Computed values

[MACE-MPA-0 (machine-learned potential)] RuNi3Nb8 in C2/m (remark: without LO-TO splitting): maximum zone-center phonon frequency (no LO-TO splitting) = 212 cm^-1
[r²SCAN] Zn2NiCoSc2 in Pmma: formation energy from the elements = -0.34 eV per atom
[PBEsol+U] MoV2O8 in Cmm2, +1.5% uniaxial strain along [100], other dimensions held: hole effective mass (harmonic mean over directions) = 1.980 m0, strain energy = 2.811 meV/atom, uniaxial stress (tension positive) = 4.671 GPa
[r2SCAN+D3(BJ)-ATM] Cs2SeI6 in Fm-3m: lowest zone-center optical phonon frequency (negative if imaginary) = 23.39 cm^-1, birefringence Δn (ne − no) = 0.000
[r²SCAN] VNa3Te4 in R3m (remark: without LO-TO splitting): maximum zone-center phonon frequency (no LO-TO splitting) = 286 cm^-1
[MACE-MPA-0+D3(BJ) (machine-learned potential)] Bi2Sr3Se6 in R-3m: elastic tensor component C44 = 27.99 GPa, Poisson's ratio νH in the Hill approximation = 0.268
[WC] B1 YN, -1.5% biaxial strain in the (111) plane: volume = 14.0 Å3/atom [experimental value: unstrained YN (Fm-3m): volume = 14.50 Å³/atom (diffraction)]
[SevenNet-l3i5 (machine-learned potential)] rock-salt NaF in Fm-3m, -1.6% biaxial strain in the (001) plane: volume = 12.7 Å3/atom [experimental value: unstrained NaF (Fm-3m): volume = 12.49 Å³/atom (341 K, diffraction)]
[r²SCAN] NiCo2Ti3Si3 in Cm, -0.75% biaxial strain in the (001) plane: density of states within about 0.2 eV of the Fermi energy = 0.491 states/eV per atom, strain energy = 1.272 meV/atom, mean in-plane normal stress in the tension-positive convention = -1.851 GPa
[HISS+SOC] Zn3Ni6V2Ta in Cmmm: computed energy gap = 0.00 eV
[HSE06] Mn3Ge in Pm-3m, spins up-up-down: total magnetic moment per atom = 0.45 μ_B/atom [experimental value: Mn3Ge (D0_22, I4/mmm): saturation moment per atom = 0.23 μB (298 K, composition Mn3.4Ge)]
[PBEsol+D3] ordered Si0.375Ge0.625O2 in P1, at 1.5 GPa: hole effective mass (harmonic mean over directions) = 3.817 m0